Calculated properties

Task: estimate the DFT-PBEsol result for Ni₃Si₅As (P3m1).
Answer: unit-cell parameter a 3.811 angstrom, length of lattice vector c 9.789 angstrom, crystal density 5.278 g cm⁻³ and average nearest-neighbor distance 2.325 angstrom

Task: estimate the r²SCAN+rVV10 result for TiNbSi₂ (Fm3̄m).
Answer: atomic volume 15 Å³ per atom

Task: estimate the PET-OMat-S (machine-learned potential) result for Ca₂TiSiO₆ (Fm3̄m) (uniaxial strain ∥ [001]: -1.2%).
Answer: E_strain 1.349 meV per atom and uniaxial normal stress (compression negative) -3.464 GPa

Q: What does r²SCAN+D3(BJ)-ATM give for BaCaHf₂O₆ (I4̄2m) (under 3 GPa pressure)?
A: The atomic volume is 13 Å³ per atom.

Q: What does PET-OMat-S (machine-learned potential) give for zinc-blende MnN (F4̄3m) (-2% (110) biaxial strain) (remark: without LO-TO splitting)?
A: The highest Γ-point phonon frequency is 571 cm⁻¹.

Task: estimate the PET-OMAD-S (machine-learned potential) result for In2GaAlSb4 (Pm).
Answer: E_f -0.1 eV atom⁻¹

Q: What does DFT (LDA) give for Ga₆SbBi₅ (Pmm2) (uniaxial strain ∥ [100]: +2.4%)?
A: The near-Fermi-level density of states (DOS, window half-width ≈ 0.4 eV) is 0.110 states/eV per atom.

Q: What does HSE03 give for InTe (C2/m) (remark: doubtful: the step to a band edge, which was taken from another method's bands, may not hold here)?
A: The theoretical minimum direct band gap is 0.570 eV.
As measured, InTe (tetragonal TlSe-type, I4/mcm) has a band gap of 0.4 eV (77 K, scanning tunnelling spectroscopy).

Task: estimate the DFT-PBE result for TaZrCN (R3m) (at the lattice parameters of TaNbCN).
Answer: near-Fermi-level density of states (DOS, window half-width ≈ 0.2 eV) 0.285 states/eV per atom and mean Fermi velocity ⟨v_F⟩ 7.878 10⁵ m/s

Q: What does PET-OMAD-S (machine-learned potential) give for Pd₄Se (P4̄2₁c) (-0.5% (001) biaxial strain)?
A: The E_strain is 0.377 meV per atom and the average in-plane stress (tensile positive) is -0.775 GPa.

Q: What does GFN1-xTB (tight binding) give for GaN (P6₃/mmc) (under 10 GPa pressure)?
A: The atomic volume is 12 Å³ per atom.
In experiments on GaN (P63mc) at ambient pressure, the volume is 11.52 Å³/atom (diffraction).

Q: What does PBE+U give for KNaFeF4 (I4mm) (at 12 GPa)?
A: The magnetization M is 0.0 Bohr magnetons per atom.

Task: estimate the DFT-PBE result for Y₂WO₆ (Cmce) (remark: doubtful).
Answer: harmonic average of the effective mass of holes over crystal directions 1.538 m0

Q: What does optB88-vdW give for a sheet of HfSe2?
A: The theoretical minimum direct band gap is 1.484 eV.

Task: estimate the DFT-PBE result for Pd₃Hg (Pm3̄m).
Answer: near-Fermi-level density of states (DOS, window half-width ≈ 0.2 eV) 0.974 states/eV per atom and mean Fermi velocity ⟨v_F⟩ 3.536 10⁵ m/s

Task: estimate the DFT-PBE result for Fe (I4/mmm) (uniaxial strain ∥ [001]: +2.4%) (remark: doubtful).
Answer: E_strain 3.875 meV per atom

Task: estimate the HSE06@PBE result for Li₄Zn₄AsP₃ (P4̄3m).
Answer: theoretical minimum direct band gap 1.696 eV

Q: What does PET-OMAD-S (machine-learned potential) give for HfTiSi4 (Amm2) (remark: without LO-TO splitting)?
A: The highest Γ-point phonon frequency is 446 cm⁻¹.

Q: What does PW91 give for γ′-Co₄N?
A: The atomic volume is 10 Å³ per atom.

Q: What does GW (G₀W₀@PBE) give for MgSnO₃ (Pm3̄m) (under 10 GPa pressure)?
A: The theoretical bandgap energy is 2.7 eV.
Experiment gives MgSnO3 (phase not stated) an optical gap of 3.38 eV (film, direct allowed, spray-deposited from 1:1 Mg:Sn solution, annealed at 500 C, Tauc plot).

Q: What does PET-MAD-S 1.6 (machine-learned potential) give for orthorhombic Ag₃Sn?
A: The atomic volume is 19 Å³ per atom.
Experimentally, Ag3Sn (Pmmn) has a volume of 18.49 Å³/atom (diffraction).

Q: What does DFT-PBE give for Cu₂InAlO₄ (C2/m) (uniaxial strain ∥ [100]: +0.5%)?
A: The theoretical minimum direct band gap is 1.214 eV.

Q: What does SevenNet-0 (machine-learned potential) give for MnFeCo₆ (P4/mmm) (remark: without LO-TO splitting)?
A: The highest Γ-point phonon frequency is 221 cm⁻¹.

Q: What does PET-MAD-S 1.6+D3(BJ) (machine-learned potential) give for half-Heusler TiCoSb (F-43m) (+1.2% uniaxial strain along [110])?
A: The E_strain is 1.474 meV per atom and the uniaxial normal stress (compression negative) is 2.404 GPa.

Q: What does PBE+rVV10L give for AgCuO₄ (Amm2)?
A: The near-Fermi-level density of states (DOS, window half-width ≈ 0.2 eV) is 0.722 states/eV per atom.

Q: What does PET-MAD-S 1.6 (machine-learned potential) give for NbMo₃As₄ (Pm) (+0.5% (001) biaxial strain)?
A: The atomic volume is 17 Å³ per atom.

Task: estimate the DFT (LDA) result for rock-salt AgBr.
Answer: theoretical minimum direct band gap 2.610 eV
In experiments on AgBr (phase not stated), the smallest direct gap is 4.44 eV (4.2 K, exciton peak plus binding energy, optical absorption).

Task: estimate the revPBE result for Sc₂Ga₂Al₃N₇ (Cm) (-3.6% (001) biaxial strain).
Answer: theoretical minimum direct band gap 2.418 eV

Task: estimate the DFT-PBEsol result for Cd₂Ge (Fm3̄m).
Answer: E_f 0.1 eV atom⁻¹

Q: What does SevenNet-l3i5 (machine-learned potential) give for Hg3S2Se (P3m1)?
A: The bulk modulus K is 47 GPa.

Q: What does DFT-PBE give for Cu2GePAs (P4mm) (on the lattice of Cu2PbPAs) (remark: doubtful)?
A: The near-Fermi-level density of states (DOS, window half-width ≈ 0.2 eV) is 0.469 states/eV per atom.

Q: What does DFT-PBEsol give for RuCoSi₄ (R3̄m) (under 3 GPa pressure)?
A: The near-Fermi-level density of states (DOS, window half-width ≈ 0.2 eV) is 0.353 states/eV per atom.